Simulation summary

DFT-r2SCAN gives neutral V_Zn (site 2 of 5) in trigonal Mg1 Se2 Te4 Zn5 (P3m1, trigonal) (36-atom simulation cell, with respect to the elemental phases) a formation enthalpy of 2.54 eV.

DFT-PBEsol gives orthorhombic Ir4 Mo11 Ta1 (Immm, orthorhombic) (pair in the close arrangement) a near-Fermi-level density of states (DOS, window half-width ≈ 0.4 eV) of 1.038 states/eV per atom and an E_int of the pair (< 0 for attraction) of 0.138 eV.

Measurements on undoped Bi0.5Y0.5VO4 (alloy, I41/amd) find a band gap of 2.7 eV (diffuse reflectance onset). GW (G0W0 from r2SCAN) predicts that H_O (site 2 of 2) in tetragonal Bi1 O8 V2 Y1 (I-4m2, tetragonal) (doped with 12.5% hydrogen) has a theoretical largest gap near EF of 2.590 eV and a theoretical HOMO-LUMO gap of 2.590 eV.

DFT-r2SCAN gives Ti3VAl2C2 (P-3m1) a near-Fermi-level density of states (DOS, window half-width ≈ 0.4 eV) of 0.427 states/eV per atom.

DFT-HSE06 predicts that tetragonal Ag3 Y4 Zn1(110) (P4/mmm, tetragonal) (5.0 Å thick) has a WF of 3.30 eV.

HSE12s gives orthorhombic Ca2 F1 P1 (Pmmn, orthorhombic) a theoretical Eg^dir of 1.919 eV.

DFT (LDA) predicts that neutral V_Sb in hexagonal Bi1 Cs4 Rb2 Sb1 (P-6m2, hexagonal) (32-atom simulation cell, with respect to the elemental phases) (remark: doubtful: it includes the strain energy of another functional's geometry) has a formation enthalpy of 2.22 eV.

Measurements on Hf1 Po1 (P63/mmc) find a volume of 23.95 Å³/atom (diffraction). PET-MAD-S 1.6 (machine-learned potential) predicts that hexagonal Hf1 Po1 (P63/mmc, hexagonal) has a mean atomic volume of 25.3 Å³ per atom.

DFT-HSE06 gives a (10-11) film of Pt2PdIn4 (about 7 Å thick (on the ordered crystal's own axes), with Mg for the outermost In) (remark: doubtful) a near-Fermi-level density of states (DOS, window half-width ≈ 0.2 eV) of 0.332 states/eV per atom.

HISS gives Cd substituting for Ag in AgCuFe2O4 (P-6m2) (1 in 4) a theoretical largest gap near EF of 1.163 eV, a theoretical HOMO-LUMO gap of 0.000 eV, a total spin moment per cell of 39 μ_B and a highest spin moment of any atom of 4.236 μ_B.

DFT-r2SCAN gives monoclinic ordered CaMo0.5W0.5O4 (P2/c, monoclinic) a lattice parameter a of 5.248 angstrom, a lattice constant b of 11.38 angstrom, a lattice constant c of 5.247 angstrom, a ρ_calc of 5.173 g/cm3, a nearest-neighbor distance averaged over all atoms of 1.898 angstrom and a β (conventional cell) of 90.01 degrees.

DFT-HSE06 gives W_Pu in orthorhombic Na3 O4 Pu1 (Fmmm, orthorhombic) (substituted fraction x = 1/4) a theoretical largest gap near EF of 1.256 eV, a theoretical HOMO-LUMO gap of 1.256 eV, a total spin moment per cell of 10 μ_B and a highest spin moment of any atom of 4.101 μ_B.